Formula	Space group	System	Functional	Remark	Result	observed
UIr2Ge2	I4/mmm, tetragonal	+3% biaxial (001) strain at constant perpendicular cell length	HSE06	not the ground state	density of electronic states g(E) within roughly 0.2 eV on either side of the Fermi level 0.306 states/eV per atom; spin polarisation in the vicinity of the Fermi level 17.90 %; maximum atom-resolved spin moment 2.783 μ_B	-
Cr5Ge3C	P63/mcm, hexagonal	-	PBEsol	-	a-axis lattice constant 7.005 Å; length of lattice vector c 4.907 Å; crystallographic density D_x 7.802 g/cm³; average distance from each atom to its closest neighbor 2.247 Å; shortest C nearest-neighbour distance 1.985 Å; maximum first-shell bond length around carbon 1.985 Å	-
TiPdAu	I4mm, tetragonal	uniaxial strain ε = -2% along [110]	r2SCAN+rVV10	-	density of electronic states g(E) within roughly 0.2 eV on either side of the Fermi level 0.453 states/eV per atom; average Fermi velocity 4.148 10⁵ m/s	-
Ge3Bi2Se6	R3m, rhombohedral	-	OFR2	-	density of electronic states g(E) within roughly 0.4 eV on either side of the Fermi level 0.187 states/eV per atom	-
Ag2O	Imma, orthorhombic	-	r²SCAN	-	a-axis lattice constant 7.293 Å; lattice constant b 8.484 Å; length of lattice vector c 3.193 Å; crystallographic density D_x 7.790 g/cm³; average distance from each atom to its closest neighbor 2.141 Å	Ag2O (cubic, Pn-3m): density = 7.14 g/cm³ (289.65 K)
ScZrP2	R-3m, rhombohedral	uniaxial strain ε = +1.2% along [0001]	optB88-vdW	-	density of electronic states g(E) within roughly 0.2 eV on either side of the Fermi level 0.406 states/eV per atom; average Fermi velocity 5.896 10⁵ m/s	-
paraelectric LiTaO3	-	-	r²SCAN	-	atomic volume 11 Å³/atom	LiTaO3 (R3c): volume = 10.56 Å³/atom (diffraction)
NaCrHfTe4	Cm, monoclinic	-	PBEsol	-	magnetic moment per atom 0.4 μB per atom	-
V2Cr2C3	C2/m, monoclinic	(001) in-plane biaxial strain of +1.5%	MACE-MPA-0 (machine-learned potential)	-	atomic volume 10 Å³/atom	-
ordered BeBr1.5I0.5	Cm, monoclinic	in the Be2Cl3I lattice	revM11	-	theoretical min. direct gap 10.34 eV	-
W3VSe8	P-6m2	+0.8% biaxial strain in the (10-10) plane	rev-vdW-DF2	-	atomic volume 21 Å³/atom	-
V4Al23	P63/mmc	-	r²SCAN	-	atomic volume 16 Å³/atom	-